{"formula": "Sr2SH2", "sg": "I4/mmm", "xc": "B1WC", "calculated E_g (direct) [eV]": 3.706}
{"formula": "V2Co", "sg": "I4/mcm", "case": "on the lattice of Ta2Co", "xc": "BLYP", "calculated band gap E_g [eV]": 0.0}
{"formula": "CaScCu2Pb2", "sg": "P-3m1", "xc": "MACE-MPA-0 (machine-learned potential)", "remark": "without LO-TO splitting", "highest phonon wavenumber at q = 0 (without LO–TO splitting) [1/cm]": 182}
{"formula": "Na2HgBr3Cl", "sg": "Cm", "xc": "r2SCAN", "formation energy per atom [eV per atom]": -1.4}
{"formula": "CaAu2InS4", "sg": "I-42m", "xc": "HSE06", "calculated band gap E_g [eV]": 0.0}
{"formula": "rock-salt TaC", "sg": "Fm-3m", "case": "+3% uniaxial strain along [110]", "xc": "HSEsol", "density of states within about 0.2 eV of the Fermi energy [states/eV per atom]": 0.253, "mean carrier speed at the Fermi energy [10⁵ m/s]": 11.70, "uniaxial stress (tension positive) [GPa]": 15.60}
{"formula": "Ni2AuIn3", "sg": "Cmmm", "xc": "PBEsol", "volume per atom [Å³/atom]": 18}
{"formula": "Sc2PbZrO6", "sg": "R3", "xc": "PBEsol", "calculated E_g (direct) [eV]": 3.183}
{"formula": "Lu2RuNi3", "sg": "R-3m", "case": "-1.2% biaxial strain in the (10-10) plane", "xc": "PET-OMat-S (machine-learned potential)", "volume per atom [Å³/atom]": 15}
{"formula": "CdSc2O", "sg": "R3m", "case": "on the lattice of MgSc2O", "xc": "LDA", "calculated band gap E_g [eV]": 0.0}
{"formula": "C49 hafnium digermanide", "case": "+1.5% biaxial strain in the (001) plane", "xc": "PBEsol", "remark": "without LO-TO splitting", "highest phonon wavenumber at q = 0 (without LO–TO splitting) [1/cm]": 237}
{"formula": "NaLiCdTiO4", "sg": "I-4", "xc": "r2SCAN", "volume per atom [Å³/atom]": 13}
{"formula": "NiAu3", "sg": "P4/mmm", "xc": "r2SCAN+rVV10", "volume per atom [Å³/atom]": 15}
{"formula": "Mo2S2SeTe", "sg": "Cm", "xc": "LDA (VWN)", "hole effective mass (harmonic mean over directions) [m₀]": 0.945}
{"formula": "Hf2GaSb3", "sg": "P-4m2", "case": "at 6 GPa", "xc": "LDA", "remark": "without LO-TO splitting", "highest phonon wavenumber at q = 0 (without LO–TO splitting) [1/cm]": 225}
{"formula": "Cs2LiScCl6", "sg": "Fm-3m", "xc": "G0W0+BSE", "binding energy of the lowest Q = 0 exciton [eV]": 1.663, "lowest optically allowed excitonic transition energy [eV]": 6.246, "refractive index at 589 nm including excitonic effects": 1.762}
{"formula": "ZnAl2SeTe3", "sg": "P1", "case": "-2.25% uniaxial strain along [001], other dimensions held", "xc": "PBEsol", "strain energy E_s [meV atom⁻¹]": 3.353, "uniaxial stress (tension positive) [GPa]": -1.726}
{"formula": "BaLuO6I", "sg": "P312", "xc": "PBEsol", "elastic constant C33 [GPa]": 83.09, "elastic constant C44 [GPa]": 31.04, "polycrystalline Poisson's ratio ν (Hill average)": 0.317, "aggregate compressional wave velocity V_P [km s⁻¹]": 4.529, "shear sound speed (polycrystalline) [km s⁻¹]": 2.343, "Debye temperature from elastic constants [K]": 307.8}
{"formula": "Sn5SSe2Te2", "sg": "R3m", "case": "on the lattice of Pb5SSe2Te2", "xc": "HSE06", "calculated E_g (direct) [eV]": 0.547}
{"formula": "rutile molybdenum dioxide", "case": "+1.2% shear strain between [110] and [001]", "xc": "SevenNet-l3i5 (machine-learned potential)", "remark": "without LO-TO splitting", "highest phonon wavenumber at q = 0 (without LO–TO splitting) [1/cm]": 815, "measured": "MoO2 (monoclinic, P21/c): highest zone-centre phonon = 740 cm⁻¹ (film, Raman spectroscopy)"}
{"formula": "Al4NP2Sb", "sg": "P-4m2", "case": "-1.6% biaxial strain in the (110) plane", "xc": "r2SCAN", "volume per atom [Å³/atom]": 19}
{"formula": "Nb6PdGa", "sg": "Pm-3", "xc": "r2SCAN", "volume per atom [Å³/atom]": 17}
{"formula": "delta-tungsten mononitride", "sg": "P-6m2", "case": "+2.25% shear strain between [0001] and [1-100]", "xc": "PET-OMat-S (machine-learned potential)", "remark": "without LO-TO splitting", "highest phonon wavenumber at q = 0 (without LO–TO splitting) [1/cm]": 411}
{"formula": "KInSiGeO6", "sg": "C2", "xc": "AK13", "remark": "doubtful", "hole effective mass (harmonic mean over directions) [m₀]": 5.076}